Calculated properties

According to DFT-PBEsol, cotunnite (lead dichloride) (Pnma) (uniaxial strain ε = +1.6% along [100]) has a lowest optical-branch frequency at the BZ center (negative for an imaginary mode) of 22.12 1/cm, an average electronic part of the relative permittivity of 5.157 and an orientationally averaged refractive index in the long-wavelength limit of 2.271. Experimentally, unstrained PbCl2 (Pnma) has an electronic permittivity of 4.5 (square of refractive index). Experimentally, unstrained PbCl2 (cotunnite, Pnma) has a refractive index of 2.217 (at 589 nm, natural mineral). At the DFT-PBEsol level, Ta2CrCN2 (P-6m2) (remark: doubtful) shows a Drude plasma energy ħω_p along the c axis of 1.079 eV and a ρ_0λ along c of 69.94 10⁻¹⁶ Ω m². According to revTPSS, CuMnSb (I-4m2) has a theoretical energy gap of 0.00 eV. Experimentally, CuMnSb (F-43m) has a band gap of 0 eV (a metal, no gap). At the DFT-HSE06 level, YSc4N5 (I4/m) (+2% biaxial strain in the (110) plane) shows a theoretical min. direct gap of 1.745 eV. At the EAM (force field) level, PtNi₄ (R-3m) (-1% biaxial strain parallel to (0001)) shows a cell volume per atom of 11.5 Å3/atom. At the MACE-MPA-0 (machine-learned potential) level, Pb₂ZrNbO₆ (P4/mmm) shows a cell volume per atom of 14.4 Å3/atom. At the DFT (LDA) level, MgZnSSe (P3m1) shows a heat of formation of -1.09 eV/atom. According to DFT-PBEsol, YAl₂N₃ (Cmc2₁) (uniaxial strain ε = +2% along [010]) has an energy difference ΔE with respect to the unstrained lattice of 2.545 meV atom⁻¹ and a uniaxial tensile stress (negative in compression) of 3.404 GPa. According to DFT-PBE, tetragonal hafnium dioxide (uniaxial strain ε = -0.5% along [001]) has a unit cell dimension a of 3.591 Å, a lattice parameter c of 5.202 Å, a calculated density of 10.42 g/cm^3, a mean NN distance of 2.066 Å, a d_min(O–first shell) of 2.066 Å and a longest O bond length in the first coordination shell of 2.066 Å. As measured, unstrained HfO2 (phase not stated) has a density of 10.01 g/cm³. According to DFT-PBEsol, HgAs2O6 (P-31m) (+0.75% biaxial strain in the (0001) plane) (remark: without LO-TO splitting) has a top zone-centre optical mode of 699 1/cm. At the PET-OMat-S (machine-learned potential) level, Ta₅W₃ (Im-3m) shows a bulk modulus K of 220 GPa. At the DFT-PBE level, MgZnO₂ (P-4m2) shows a cell volume per atom of 12.3 Å3/atom.